{"formula": "Cs2GeCl5I", "sg": "I4mm", "xc": "DFT-r2SCAN", "remark": "without LO-TO splitting", "maximum zone-center phonon frequency (no LO-TO splitting) [cm^-1]": 298}
{"formula": "Ga2Mo2LaC", "sg": "P4/mmm", "case": "cell parameters taken from LaMo2Si2C", "xc": "DFT-HSE06", "remark": "without LO-TO splitting", "maximum zone-center phonon frequency (no LO-TO splitting) [cm^-1]": 589}
{"formula": "Na2GaF5", "sg": "P4/mmm", "xc": "PET-MAD-S 1.6 (machine-learned potential)", "remark": "without LO-TO splitting", "maximum zone-center phonon frequency (no LO-TO splitting) [cm^-1]": 659}
{"formula": "SnZn2", "sg": "Fm-3m", "xc": "DFT-PBEsol", "remark": "without LO-TO splitting", "maximum zone-center phonon frequency (no LO-TO splitting) [cm^-1]": 148}
{"formula": "zinc-blende ZnS", "sg": "F-43m", "case": "+2% uniaxial strain parallel to [001]", "xc": "DFT-PBEsol", "remark": "without LO-TO splitting", "maximum zone-center phonon frequency (no LO-TO splitting) [cm^-1]": 280, "experiment": "unstrained ZnS (F-43m): highest zone-centre phonon = 277.5 cm⁻¹ (16 K, Raman scattering)"}
{"formula": "HgCd4S4Te", "sg": "Imm2", "case": "(001) plane strained biaxially by +2%", "xc": "Stillinger-Weber (force field)", "remark": "without LO-TO splitting", "maximum zone-center phonon frequency (no LO-TO splitting) [cm^-1]": 372}
{"formula": "AlIn3S6", "sg": "Cm", "case": "under 2 GPa", "xc": "rVV10", "remark": "without LO-TO splitting", "maximum zone-center phonon frequency (no LO-TO splitting) [cm^-1]": 515}
{"formula": "B19 TiPt", "sg": "Pmma", "case": "+3.38% shear strain between [100] and [010]", "xc": "DFT-r2SCAN", "remark": "without LO-TO splitting", "maximum zone-center phonon frequency (no LO-TO splitting) [cm^-1]": 258}
{"formula": "D022 TaNi3", "sg": "I4/mmm", "case": "-2.4% biaxial strain in the (001) plane", "xc": "DFT-r2SCAN", "remark": "without LO-TO splitting", "maximum zone-center phonon frequency (no LO-TO splitting) [cm^-1]": 277}
{"formula": "HgCdS2", "sg": "R3m", "xc": "DFT-PBEsol", "remark": "without LO-TO splitting", "maximum zone-center phonon frequency (no LO-TO splitting) [cm^-1]": 291}
{"formula": "cinnabar-type CdTe", "sg": "P3121", "xc": "PET-MAD-S 1.6+D3(BJ) (machine-learned potential)", "remark": "without LO-TO splitting", "maximum zone-center phonon frequency (no LO-TO splitting) [cm^-1]": 166, "experiment": "CdTe (F-43m): highest zone-centre phonon = 141 cm⁻¹ (Raman scattering)"}
{"formula": "Al2RhPt", "sg": "Fm-3m", "xc": "DFT-PBEsol", "remark": "without LO-TO splitting", "maximum zone-center phonon frequency (no LO-TO splitting) [cm^-1]": 318}
{"formula": "In2Mg2S2Se3", "sg": "P-3m1", "xc": "DFT (LDA)", "remark": "without LO-TO splitting", "maximum zone-center phonon frequency (no LO-TO splitting) [cm^-1]": 390}
{"formula": "SiGe", "sg": "P6_3mc", "case": "(10-10) plane strained biaxially by +0.5%", "xc": "PET-MAD-S 1.6 (machine-learned potential)", "remark": "without LO-TO splitting", "maximum zone-center phonon frequency (no LO-TO splitting) [cm^-1]": 408, "experiment": "Si0.5Ge0.5 (diamond-type random alloy, Fd-3m): highest zone-centre phonon = 490 cm⁻¹ (film, 300 K, Raman scattering)"}
{"formula": "Co5Al4Si", "sg": "P4/mmm", "xc": "DFT-HSE06", "remark": "doubtful; without LO-TO splitting", "maximum zone-center phonon frequency (no LO-TO splitting) [cm^-1]": 392}
{"formula": "Au2Pt", "sg": "C2/m", "case": "+1.2% uniaxial strain parallel to [100]", "xc": "DFT-PBEsol", "remark": "without LO-TO splitting", "maximum zone-center phonon frequency (no LO-TO splitting) [cm^-1]": 165}
{"formula": "Bi2ZnCaBa", "sg": "Cmc2_1", "case": "(001) plane strained biaxially by +0.5%", "xc": "PET-OMAD-S+D3(BJ) (machine-learned potential)", "remark": "without LO-TO splitting", "maximum zone-center phonon frequency (no LO-TO splitting) [cm^-1]": 229}
{"formula": "Au2LaRbBr6", "sg": "R3", "case": "cell parameters taken from RbLaIn2Br6", "xc": "DFT-PBEsol", "remark": "without LO-TO splitting", "maximum zone-center phonon frequency (no LO-TO splitting) [cm^-1]": 174}
{"formula": "MgGeF6", "sg": "Fm-3m", "xc": "SOGGA", "remark": "without LO-TO splitting", "maximum zone-center phonon frequency (no LO-TO splitting) [cm^-1]": 683}
{"formula": "Al2TlCo3", "sg": "P4/mmm", "case": "cell parameters taken from Co3GeAl2", "xc": "PET-OMat-S (machine-learned potential)", "remark": "without LO-TO splitting", "maximum zone-center phonon frequency (no LO-TO splitting) [cm^-1]": 441}
{"formula": "In4N2PAs", "sg": "P3m1", "xc": "DFT-PBEsol", "remark": "without LO-TO splitting", "maximum zone-center phonon frequency (no LO-TO splitting) [cm^-1]": 508}
{"formula": "InMo3", "sg": "P4/mmm", "xc": "SOGGA", "remark": "without LO-TO splitting", "maximum zone-center phonon frequency (no LO-TO splitting) [cm^-1]": 274}
{"formula": "Cd3Mg2SSe4", "sg": "Imm2", "xc": "PET-MAD-S 1.6 (machine-learned potential)", "remark": "without LO-TO splitting", "maximum zone-center phonon frequency (no LO-TO splitting) [cm^-1]": 311}
{"formula": "SrGaAlS4", "sg": "P4/nbm", "xc": "PET-OMat-S (machine-learned potential)", "remark": "without LO-TO splitting", "maximum zone-center phonon frequency (no LO-TO splitting) [cm^-1]": 469}
{"formula": "Hg3CdSeTe3", "sg": "Pmm2", "xc": "DFT-r2SCAN", "remark": "without LO-TO splitting", "maximum zone-center phonon frequency (no LO-TO splitting) [cm^-1]": 156}
{"formula": "TaGe2", "sg": "P6222", "case": "at 15 GPa", "xc": "DFT-PBEsol", "remark": "without LO-TO splitting", "maximum zone-center phonon frequency (no LO-TO splitting) [cm^-1]": 282}
{"formula": "Ga2In2AsP2Sb", "sg": "P2", "case": "under 0.5 GPa", "xc": "DFT-PBEsol", "remark": "without LO-TO splitting", "maximum zone-center phonon frequency (no LO-TO splitting) [cm^-1]": 314}
{"formula": "Ga2MgGeN4", "sg": "I-42m", "case": "-1% uniaxial strain parallel to [001]", "xc": "DFT-PBEsol", "remark": "without LO-TO splitting", "maximum zone-center phonon frequency (no LO-TO splitting) [cm^-1]": 710}
{"formula": "LuK3BrCl5", "sg": "P1", "case": "cell parameters taken from Rb3LuBrCl5", "xc": "DFT-PBEsol", "remark": "without LO-TO splitting", "maximum zone-center phonon frequency (no LO-TO splitting) [cm^-1]": 250}
{"formula": "NiIr2", "sg": "Immm", "xc": "DFT-r2SCAN", "remark": "without LO-TO splitting", "maximum zone-center phonon frequency (no LO-TO splitting) [cm^-1]": 218}
{"formula": "Ga2CdSiAs4", "sg": "I-42m", "xc": "DFT (LDA)", "remark": "without LO-TO splitting", "maximum zone-center phonon frequency (no LO-TO splitting) [cm^-1]": 391}
{"formula": "SnKFI2", "sg": "P2_1/m", "case": "(001) in-plane biaxial strain of +3%, no out-of-plane cell relaxation", "xc": "HSE06+D3(BJ)", "remark": "without LO-TO splitting", "maximum zone-center phonon frequency (no LO-TO splitting) [cm^-1]": 414}